| Formula | Symmetry | System | experiment | Method | Remark | Result |
|---|---|---|---|---|---|---|
| ordered MgS0.2Se0.8 | #71 | +3.6% [010] uniaxial strain, lateral dimensions fixed | - | B1WC | - | theoretical lowest direct band-gap energy E_dir 2.889 eV |
| Ni5Al | #65 | ε_[001] = -4.5%, uniaxial | - | LDA | - | mean density of states in a window of roughly ±0.2 eV centred on EF 1.194 states/eV per atom; electron spin polarization in an energy window around EF -41.25 %; max. atomic spin moment ms 0.265 Bohr magnetons |
| HfSn3S7Se | #160 | - | - | r²SCAN | without LO-TO splitting | ω_max(Γ) 334 1/cm |
| Zn2SnPbSb4 | #82 | under 1.5 GPa pressure | - | PET-OMat-S (machine-learned potential) | - | lowest optical phonon frequency at Γ (imaginary shown as negative) 37.21 1/cm |
| Sc4Sb2AsTe | #65 | - | - | PBEsol | - | ΘD (elastic) 327.4 K |
| BaSr3Ca2O6 | #12 | - | - | r²SCAN | doubtful: the cell and its end members may not have kept one structure | energy of mixing ΔE_mix (reference states: SrCaO2 and BaSrO2, both in space group P4/mmm) 2.875 meV/atom |
| Ni5Ge | #65 | - | - | r²SCAN | without LO-TO splitting | ω_max(Γ) 290 1/cm |
| Rh2ZnIn | #123 | - | - | AM05 | - | atomic volume 14.7 Å³/atom |
| HfZrTiSSe5 | #1 | - | - | optB88-vdW | - | formation enthalpy -1.40 eV per atom |
| rock-salt carborundum | #225 | - | SiC (phase not stated): formation enthalpy -15 kcal/mol (298 K) | r²SCAN | doubtful | formation enthalpy 0.47 eV per atom |
| PbH2CdO2Cl2 | #156 | - | - | PBEsol | - | theoretical Eg 2.13 eV |
| Ba2Bi3 | #71 | - | volume 38.43 Å³/atom (293 K, diffraction) | r2SCAN+D3(BJ) | - | atomic volume 38.5 Å³/atom |